{"formula": "Ba2Bi2S5", "sg": "C2/m", "xc": "optB88-vdW", "calculated largest spacing between adjacent energy levels near the Fermi level [eV]": 1.470, "calculated occupied-unoccupied gap [eV]": 1.470}
{"formula": "RbKC2", "sg": "Pnma", "case": "barium incorporated on the rubidium sublattice, 1-in-8 replacement", "xc": "HSE12", "calculated largest spacing between adjacent energy levels near the Fermi level [eV]": 4.152, "calculated occupied-unoccupied gap [eV]": 0.690, "M_tot per cell [μB]": 1, "largest atomic spin magnetic moment [μB]": 0.143}
{"formula": "HfZr3O8", "sg": "C222", "xc": "HSE03", "calculated largest spacing between adjacent energy levels near the Fermi level [eV]": 5.415, "calculated occupied-unoccupied gap [eV]": 5.415}
{"formula": "chalcopyrite MgSiP2", "sg": "I-42d", "case": "Sb substituting for Mg, 1 in 16", "xc": "HSE06", "calculated largest spacing between adjacent energy levels near the Fermi level [eV]": 0.561, "largest atomic spin magnetic moment [μB]": 0.156, "experiment": "undoped MgSiP2 (chalcopyrite, I-42d): band gap 2.34 eV (UV-vis-NIR transmittance)"}
{"formula": "In5Al3P3As5", "sg": "Pm", "xc": "LDA", "calculated largest spacing between adjacent energy levels near the Fermi level [eV]": 0.642, "calculated occupied-unoccupied gap [eV]": 0.642}
{"formula": "Rb2KAg3Sb2", "sg": "R-3m", "xc": "HSE06", "calculated largest spacing between adjacent energy levels near the Fermi level [eV]": 1.849, "calculated occupied-unoccupied gap [eV]": 1.849}
{"formula": "CdZnSeTe", "sg": "I212121", "case": "neutral tellurium vacancy (site 2 of 2), supercell of 32 atoms", "xc": "DD-r2SCANH", "calculated largest spacing between adjacent energy levels near the Fermi level [eV]": 1.880, "calculated occupied-unoccupied gap [eV]": 1.880}
{"formula": "Mg3MoN4", "sg": "Pmn21", "case": "silver incorporated on the magnesium sublattice (site 1 of 2), 1-in-12 replacement", "xc": "r2SCAN", "calculated largest spacing between adjacent energy levels near the Fermi level [eV]": 2.509, "calculated occupied-unoccupied gap [eV]": 0.321}
{"formula": "pyrite-type PtP2", "sg": "Pa-3", "xc": "rSCAN", "calculated largest spacing between adjacent energy levels near the Fermi level [eV]": 1.289, "calculated occupied-unoccupied gap [eV]": 1.289}
{"formula": "Cd2Zn3Te5", "sg": "R3m", "xc": "HSE06", "calculated largest spacing between adjacent energy levels near the Fermi level [eV]": 1.695, "calculated occupied-unoccupied gap [eV]": 1.695, "experiment": "Cd0.4Zn0.6Te (alloy, zinc blende, F-43m): optical gap 1.7 eV (film, direct; thermally evaporated, annealed at 400 C in Ar, UV-VIS-NIR spectroscopy)"}
{"formula": "SnGeSiO6", "sg": "P312", "case": "neutral oxygen self-interstitial, supercell of 27 atoms", "xc": "HSE06", "calculated largest spacing between adjacent energy levels near the Fermi level [eV]": 3.590, "calculated occupied-unoccupied gap [eV]": 3.590}
{"formula": "cubic calcium fluoride", "case": "oxygen incorporated on the fluorine sublattice, 6.25% O doping", "xc": "HSE06", "calculated largest spacing between adjacent energy levels near the Fermi level [eV]": 4.381, "calculated occupied-unoccupied gap [eV]": 3.496, "M_tot per cell [μB]": 1, "largest atomic spin magnetic moment [μB]": 0.894, "experiment": "undoped CaF2 (Fm-3m): band gap 12.5 eV"}